r2SCAN predicts that SrRu2O4 (space group P2_1/m) has a V/N of 13.0 Å³ per atom.

r2SCAN predicts that LuScZrWRu4 (space group R3m) has a V/N of 16.5 Å³ per atom.

HSE06 gives TlI-type tin monosulfide a calculated minimum direct band gap of 1.11 eV. Experimentally, SnS (orthorhombic puckered-layer (Pmcn), Pnma) has a smallest direct gap of 1.28 eV (300 K, polarized reflection/transmission).

r²SCAN+rVV10 gives PdInTe4 (space group Cmcm) a mass density of 6.94 g cm⁻³, an energy relative to competing phases of 143 meV per atom, an atomization energy per atom of 3.06 eV atom⁻¹ and an electronic DOS g(EF) of 0.34 per eV per atom.

r2SCAN predicts that In31TcO31N (space group Cm) has a mass density of 5.95 g cm⁻³, an energy relative to competing phases of 44 meV per atom and an atomization energy per atom of 4.17 eV atom⁻¹.

r²SCAN+rVV10 predicts that the Cu_{i} defect in Cd8Te7Se (space group F-43m) (remark: in a cell of 16 atoms, may include the filling of a band) has a binding energy of a single interstitial Cu atom of -1.95 eV.

r2SCAN gives Zr6CO (space group R32) a net magnetization of 0.00 μB per atom.

r²SCAN+rVV10 gives Cd4PoTe3 (space group I-42m) a ΔHf of -0.46 eV atom⁻¹.

r²SCAN+rVV10 gives Cs2Ba2Te3 (space group R-3m) a calculated minimum direct band gap of 2.47 eV.

DD-r²SCANH gives beta-silicon carbide a calculated energy gap of 2.60 eV. In experiments on it, the band gap is 2.2 eV (3C, bulk).

r²SCAN+rVV10 predicts that Y5Ta2O12 (space group C2/m) has a ΔHf of -3.68 eV atom⁻¹.

PBEsol predicts that IrGe (space group Pnma) has a mass density of 14.26 g cm⁻³, an energy relative to competing phases of -5 meV per atom and an electronic DOS g(EF) of 0.56 per eV per atom.

r2SCAN predicts that the (001) surface of Hf3CoSi3 (space group C2/m) has a workfunction of 3.95 eV.

r²SCAN+U+rVV10 predicts that TlMoReO7 (space group Cmc2_1) has a net magnetization of 0.00 μB per atom.

r2SCAN gives cubic pyrochlore terbium pyrogermanate a shear modulus G of 124 GPa and a Young's modulus (Y) of 312 GPa.

r2SCAN gives the (10-10) surface of OsB2 (space group P63/mmc) (slab: large) a hydrogen adsorption energy calculated with the r²SCAN functional of -0.89 eV, a sulfur adsorption energy calculated with the r²SCAN functional of -1.49 eV and a r2SCAN adsorption energy of H relative to that of S of 0.60 eV.

PBEsol predicts that BaLa4Cu4Au (space group Cmcm) has a compression modulus of 48 GPa.

r2SCAN gives AuAlTe2 (space group I-42d) a ΔHf of -0.35 eV atom⁻¹.

r2SCAN gives Ir3CuGa6 (space group P3m1) a mass density of 11.25 g cm⁻³, an energy relative to competing phases of 68 meV per atom, an atomization energy per atom of 4.60 eV atom⁻¹ and an electronic DOS g(EF) of 0.37 per eV per atom.

r2SCAN predicts that ZrTaS (space group P4/nmm) has a ΔHf of -1.13 eV atom⁻¹.

r²SCAN+rVV10 predicts that BaIrAl (space group P4/nmm) has a net magnetization of 0.00 μB per atom.

r2SCAN gives the (310) face of PbMg2O4 (space group Fd-3m) a surface energy σ of 1.60 J m⁻².

HSE06 predicts that Rb2NaNbF6 (space group I4/mmm) has a calculated energy gap of 2.20 eV.

r2SCAN gives In2GaAlO6 (space group P-1) a net magnetization of 0.00 μB per atom.

RPBE predicts that the (001) face of BaCaZn (space group P4/nmm) (remark: on (001), next to Ba, Ca and Zn) has a RPBE energy barrier for dissociative chemisorption of N2(g) of 0.74 eV, a RPBE energy barrier for N2 dissociation from the molecularly adsorbed state of 1.14 eV, a RPBE transition-state energy for N2 dissociation of 0.74 eV and an E_ads(dissociated N2, adjacent fragments, RPBE) of -0.66 eV.

r2SCAN predicts that Lu7HfW11SbO48 (space group P1) has a ΔHf of -2.77 eV atom⁻¹.

r2SCAN predicts that AlP (aluminum phosphide) (space group P2/m) has a compression modulus of 89 GPa. As measured, AlP (F-43m) has a bulk modulus of 95 GPa.

r²SCAN+rVV10 predicts that NaCa2MgCo3Si3 (space group P4/nmm) has a net magnetization of 0.00 μB per atom.

r²SCAN+rVV10 predicts that CsCuTiSeS2 (space group Cmcm) has a crystal elongation from the Wulff construction of 1.12 and a sphericity (Wulff construction) of 0.92.

revTPSS gives SrO (strontium oxide) (space group P-3m1) a V/N of 17.3 Å³ per atom. Experiment gives SrO (Fm-3m) a volume of 17.01 Å³/atom (diffraction).

r2SCAN predicts that Mn2Pt2Cu3 (space group C2/m) has a ΔHf of -0.34 eV atom⁻¹.

r²SCAN+U predicts that CoVO4 (space group Cmcm) (element: O) has an E_f(V_O) at the surface of 0.29 eV.